Computed values

AlBN$_2$ (space group P$\bar{4}$m2), biaxial ε$_∥$ = +4.5%, (001) plane | DFT-LDA | atomic volume: 8.4 Å3/atom
InTi$_2$C MAX phase | r2SCAN meta-GGA | atomic volume: 15.0 Å3/atom
bcc elemental lithium, biaxial ε$_∥$ = -1.5%, (001) plane | optB88-vdW | atomic volume: 20.0 Å3/atom; vs expt.: unstrained Li (Im-3m): volume 21.61 Å³/atom (293 K, diffraction)
elemental sodium (space group Im$\bar{3}$m), at p = 6 GPa | DFT-LDA | atomic volume: 23.5 Å3/atom; vs expt.: Na (Im-3m) at ambient pressure: volume 37.98 Å³/atom (78 K, diffraction)
Cu (space group Fm-3m), -1.6% biaxial strain in the (001) plane | r2SCAN meta-GGA | atomic volume: 11.3 Å3/atom; vs expt.: unstrained Cu (Fm-3m): volume 11.49 Å³/atom (180 K, diffraction)
B20 CoSi (space group P213), at 1.5 GPa | GFN1-xTB (tight binding) | atomic volume: 11.4 Å3/atom
rock-salt cadmium monoxide, at p = 2 GPa | DFT (PBEsol) | atomic volume: 12.9 Å3/atom; vs expt.: CdO (Fm-3m) at ambient pressure: volume 12.95 Å³/atom (diffraction)
NbHfCN (space group P3m1) | PW91 | atomic volume: 11.5 Å3/atom
ordered Ga$_{0.5}$Al$_{0.5}$P (space group P3m1) | DFT (PBEsol) | atomic volume: 20.3 Å3/atom
HfSiC$_2$ (space group P3m1), +3% uniaxial strain parallel to [1$\bar{1}$00] | rSCAN | atomic volume: 13.2 Å3/atom
zinc-blende cadmium(II) selenide | revTPSS | atomic volume: 29.1 Å3/atom; vs expt.: CdSe (P63mc): volume 28.05 Å³/atom (diffraction)
strontium cadmium arsenide SrCd$_2$As$_2$ (space group P$\bar{3}$m1) | PET-OMat-S (machine-learned potential) | atomic volume: 26.5 Å3/atom
cadmium lead sulfide CdPbS$_2$ (space group P$\bar{4}$m2) | r2SCAN meta-GGA | atomic volume: 30.3 Å3/atom
wurtzite GaN (space group P63mc) | PBE+D3 | atomic volume: 12.0 Å3/atom; vs expt.: volume 11.52 Å³/atom (diffraction)
AlBAs$_2$ (space group R3m) | DFT (PBE) | atomic volume: 18.7 Å3/atom
D022 titanium trialuminide (space group I4/mmm), biaxial ε$_∥$ = +0.75%, (001) plane | EAM (force field) (remark: doubtful: it relaxed to a cell whose proportions differ from the given one's by over 8%) | atomic volume: 16.8 Å3/atom
tungsten niobium carbide WNbC$_2$ (space group Pmm2) | r2SCAN meta-GGA | atomic volume: 11.0 Å3/atom
L10 PdPt (space group P4/mmm) | PET-OMAD-S (machine-learned potential) | atomic volume: 14.7 Å3/atom
B2 cobalt monoaluminide (space group Pm$\bar{3}$m) | PET-MAD-S 1.6 (machine-learned potential) | atomic volume: 11.2 Å3/atom
IrS2 (space group P42/mnm) | r2SCAN meta-GGA | atomic volume: 17.7 Å3/atom; vs expt.: IrS2 (Pnma): volume 16.54 Å³/atom (diffraction)
hexagonal zinc monosulfide, biaxial ε$_∥$ = +3%, (0001) plane | Stillinger-Weber (force field) | atomic volume: 20.3 Å3/atom; vs expt.: unstrained ZnS (P63mc): volume 19.81 Å³/atom (diffraction)
cubic sodium monosulfide, at p = 6 GPa | DFT (PBE) | atomic volume: 20.3 Å3/atom; vs expt.: Na2S (Fm-3m) at ambient pressure: volume 23.39 Å³/atom (diffraction)
RuTaCN (space group P3m1) | WC | atomic volume: 12.6 Å3/atom
Na3ScIn2S6 (space group C2/m) | DFT-LDA | atomic volume: 19.9 Å3/atom